DFT results

According to r2SCAN, OsK2Cs2O4 (#12) has an E_f of -1.42 eV per atom.
According to r2SCAN, ZnAu2Pd9 (#123) has an E_f of -0.15 eV per atom.
At the r²SCAN+rVV10 level, CaEuAsCl (R3m) shows an E_f of -1.95 eV per atom.
According to r2SCAN, Ir6Co5Cr (#71) has an E_f of 0.01 eV per atom.
According to r2SCAN, Sr2Ir2AlSi (P4mm) has an E_f of -0.73 eV per atom.
At the r2SCAN level, Ir2Rh7Ni2 (#2) shows an E_f of 0.02 eV per atom.
According to r²SCAN+U+rVV10, VCs4Cl6 (#128) has an E_f of -2.08 eV per atom.
At the r²SCAN+rVV10 level, C14H23NO2 (P-1) shows an E_f of -0.24 eV per atom.
According to r2SCAN, YSc2PtAu2In3 (Amm2) has an E_f of -0.88 eV per atom.
According to r²SCAN+rVV10, SnMnNiSe3 (#11) has an E_f of -0.49 eV per atom.
According to r2SCAN, Sn2Pd (#225) has an E_f of -0.34 eV per atom. In experiments on Sn2Pd (I41/acd), the formation enthalpy is -150 kJ/mol, or -0.518 eV per atom (at 300 K, by direct drop calorimetry).
At the r2SCAN level, Rh3Sb (#221) shows an E_f of -0.27 eV per atom.
At the r2SCAN level, MoFeAl (I4mm) shows an E_f of -0.12 eV per atom.
According to r2SCAN, Rh9MoTi2 (#123) has an E_f of -0.54 eV per atom.
According to r2SCAN, Al5Mn2 (#194) has an E_f of -0.23 eV per atom.
According to r²SCAN+rVV10, In4SnS7 (Pc) has an E_f of -0.67 eV per atom.
At the r2SCAN level, Mn6YGe6 (#191) shows an E_f of -0.28 eV per atom.
According to r²SCAN+rVV10, TaBa4As4 (#137) has an E_f of -1.17 eV per atom.
At the r2SCAN level, Sc10Sb3Te3 (#189) shows an E_f of -0.95 eV per atom.
At the r²SCAN+rVV10 level, TiNp2Tl2Se6 (#12) shows an E_f of -1.30 eV per atom.
According to r2SCAN, dipotassium dimolybdate (K2Mo2O7) (#2) has an E_f of -2.25 eV per atom.
At the r2SCAN level, Al7Ga2V2 (#12) shows an E_f of -0.16 eV per atom.
According to r2SCAN, IrRuNb6 (#200) has an E_f of -0.37 eV per atom.
At the r2SCAN level, ZnPb2F6 (#138) shows an E_f of -2.58 eV per atom.
According to r2SCAN, ZnAg2Ca2 (#127) has an E_f of -0.22 eV per atom.
According to r2SCAN, ZnPt4Sc5 (#123) has an E_f of -1.14 eV per atom.
According to r2SCAN, CaAgP3O9 (P-1) has an E_f of -2.37 eV per atom.
According to r2SCAN, Mg7Sr6H26 (#12) has an E_f of -0.47 eV per atom.
According to r²SCAN+rVV10, C7H11NO3S (#9) has an E_f of -0.26 eV per atom.
According to r²SCAN+rVV10, PmPrTl2S4 (#10) has an E_f of -1.68 eV per atom.
According to r2SCAN, Ga4In2Mg (#65) has an E_f of 0.02 eV per atom.
At the r2SCAN level, MgAl(HPO4)(PO4)·2H2O (P21) shows an E_f of -2.12 eV per atom.